Crystal, Space group, Case, Theory, Remark, Calculated energy band gap [eV], experiment
MoSeS, C2/m, +1% biaxial strain in the (100) plane, r2SCAN+D3(BJ), -, 0.9, "MoSeS (Janus 1H monolayer, P3m1): optical gap = 1.75 eV (monolayer, 77 K, photoluminescence)"
KLaHfTiO₆, "F4̄3m, #216", at 8 GPa, HSE03, -, 3.7, -
γ-InSe, R3m, +2% uniaxial strain along [11-20], PBE+D3(BJ), -, 0.2, "unstrained InSe (rhombohedral, R3m): band gap = 1.32 eV (indirect)"
GaAl₂AsSb₂, "Pm, #6", +0.75% shear strain between [010] and [100], GW (G₀W₀@PBEsol), -, 1.0, -
ordered Ga₀.₇₅Al₀.₂₅N, "Cm, #8", "+2% biaxial strain in the (001) plane, other dimensions held", HSE06@PBE, -, 3.1, "Ga0.75Al0.25N (alloy, P63mc): band gap = 3.95 eV (film, 106 nm, 300 K, spectroscopic ellipsometry)"
BiSbTe₃, "Cm, #8", -, HSEsol, -, 0.4, -
FeCo₃, "Cmmm, #65", -, PBEsol, -, 0.0, -
Zr₂Si₃C₅, "P3m1, #156", -, PBEsol, -, 0.8, -
CdZn2O3, P3m1, -, PBE, doubtful: so small a gap may close between the k-points, 0.1, -
Hf₂TiO₆, "P3̄m1, #164", at 5 GPa, PBE0, -, 4.3, -
ordered AlP₀.₅As₀.₅, "P3m1, #156", on the lattice of Ga2PAs, GW (G₀W₀@PBE), -, 2.4, -
Al3N2P, Imm2, -, PBE+D3(BJ), -, 0.0, -
Pb₂ZrTiO₆, "Pmm2, #25", -, HSE06, -, 3.6, -
ordered In₁.₅Ga₀.₅S₃, "R3, #146", +3% biaxial strain in the (0001) plane, GW (G₀W₀@PBE), -, 0.5, -
ordered CoGe₀.₂₅Si₀.₇₅, "R3, #146", -3.6% biaxial strain in the (10-10) plane, r2SCAN, -, 0.0, -
ScVC2, R-3m, -, r2SCAN+rVV10, -, 0.0, -